At the DFT-PBEsol level, InPS4 (I-4) shows an E_f of -0.4 eV atom⁻¹. According to SevenNet-l3i5 (machine-learned potential), SrRu2O6 (P-31m, No. 162) has an average volume per atom of 14 Å^3/atom. According to PET-OMAD-S (machine-learned potential), SrPtAl3 (I4mm, No. 107) has an average volume per atom of 20 Å^3/atom. At the DFT-PBEsol level, Zr2Te3SeCl4 (Cm) (remark: doubtful: it relaxed to a cell whose proportions differ from the given one's by over 8%; without LO-TO splitting) shows a highest Γ-point phonon frequency of 279 cm⁻¹. At the DFT-PBEsol level, YbHgSn (P6_3mc, No. 186) ((0001)-plane biaxial strain: +1%) shows a lowest Γ-point phonon frequency excluding acoustic modes (imaginary reported as negative) of 51.81 cm⁻¹. According to SCAN+rVV10, BaSn3Pd (I4mm) has a DOS within ~0.2 eV of E_F of 0.329 states/eV per atom. At the DFT-PBEsol level, Ca2ScTaO6 (I4/m) (remark: doubtful) shows a hole eff. mass (directional harmonic avg.) of 0.784 m₀. At the DFT-HSE06 level, Ti3MoCu2 (P4/mmm, No. 123) shows a DOS within ~0.2 eV of E_F of 0.847 states/eV per atom. Experimentally, unstrained BeO (wurtzite, P63mc) has a band gap of 10.6 eV. At the DD-RSH-CAM level, wurtzite BeO (P63mc) (+3.6% shear strain between [11-20] and [0001]) shows a computed E_g^dir of 11.59 eV. At the DFT (LDA) level, HfReSi (P-62m, No. 189) shows an average volume per atom of 15 Å^3/atom. Experimentally, WIr (Pmma) has a volume of 14.78 Å³/atom (diffraction). At the DFT-HSE06 level, B19 WIr shows an average volume per atom of 15 Å^3/atom. At the r2SCAN+SOC level, K2AcLuSe4 (P2/m, No. 10) shows an E_f of -2.0 eV atom⁻¹. At the DFT-r2SCAN level, Cd3Cu3S2Se4 (P-3m1, No. 164) shows an E_f of -0.4 eV atom⁻¹. At the DFT-r2SCAN level, OsP4 (osmium tetraphosphide) (C222_1, No. 20) shows an electron band mass of 0.34 m₀. At the DFT-PBEsol level, Ga2AlBSb4 (P3m1, No. 156) shows an elastic stiffness constant C33 of 140.8 GPa, an elastic stiffness constant C44 of 27.80 GPa, a ν_H of 0.260, an empirical Vickers hardness estimate of 5.099 GPa, a longitudinal wave speed c_L in a polycrystal of 4.422 km/s and a transverse elastic wave velocity in the polycrystal of 2.518 km/s. According to PET-OMat-S (machine-learned potential), KIrSe2 (R3m, No. 160) has a bulk elastic modulus of 54 GPa. At the MACE-MPA-0 (machine-learned potential) level, Au3InSb (P-6m2, No. 187) (remark: without LO-TO splitting) shows a highest Γ-point phonon frequency of 147 cm⁻¹. According to MACE-MPA-0 (machine-learned potential), HfFeNiSi2 (I-4m2, No. 119) has an average volume per atom of 14 Å^3/atom. According to HISS+SOC, Th2N2Se (P-3m1, No. 164) (uniaxial strain ∥ [1-100]: -2%) has a computed band gap of 2.7 eV. At the DFT-r2SCAN level, BeCdGe2As4 (I-4, No. 82) shows a density of 5.231 g/cm³, a ⟨d_NN⟩ of 2.375 Å, a unit-cell parameter a of 5.664 Å, a lattice constant c of 11.21 Å and an average nearest-neighbor distance at the 4-coordinate Ge site of 2.451 Å. At the DFT-HSE06 level, HgZn3Se2Te2 (Cm, No. 8) shows a lowest Γ-point phonon frequency excluding acoustic modes (imaginary reported as negative) of 29.31 cm⁻¹. At the PBE0-1/3+SOC level, K2NaLiZn2O4 (Cm, No. 8) shows a computed E_g^dir of 4.838 eV. At the DFT-r2SCAN level, ZnSi (R-3m, No. 166) shows a lowest Γ-point phonon frequency excluding acoustic modes (imaginary reported as negative) of -80.34 cm⁻¹. According to DFT-r2SCAN, AgInCl4 (I-4, No. 82) (using the NaInCl4 cell parameters) (remark: doubtful) has a lowest Γ-point phonon frequency excluding acoustic modes (imaginary reported as negative) of 20.79 cm⁻¹. At the DD-r2SCANH level, Sc4In3N7 (R3m) shows a computed E_g^dir of 2.541 eV. At the GW (G₀W₀@PBEsol) level, CsZnTlF4 (I4mm, No. 107) shows a computed band gap of 6.6 eV. At the PET-OMat-S (machine-learned potential) level, HfTiCu (I4mm, No. 107) (uniaxial strain ∥ [100]: +1.5%) shows a lowest Γ-point phonon frequency excluding acoustic modes (imaginary reported as negative) of 132.4 cm⁻¹. At the DFT-r2SCAN level, K2TlTaSe4 (I-42m) (-3.6% biaxial strain in the (001) plane, other dimensions held) shows a computed band gap of 2.3 eV. At the DFT-HSE06 level, Nb3Mo3AlSn (R3) shows a DOS within ~0.2 eV of E_F of 0.274 states/eV per atom. According to DFT-PBEsol, Cr2Mn (Cmcm, No. 63) ((010)-plane biaxial strain: -0.8%) has a lowest Γ-point phonon frequency excluding acoustic modes (imaginary reported as negative) of 134.2 cm⁻¹. At the DFT-r2SCAN level, Na2SrGeBr6 (R3, No. 146) (using the Na2SrSnBr6 cell parameters) (remark: without LO-TO splitting) shows a highest Γ-point phonon frequency of 160 cm⁻¹. At the MN15 level, Ge2Bi2STe4 (R3m) shows a computed band gap of 2.0 eV.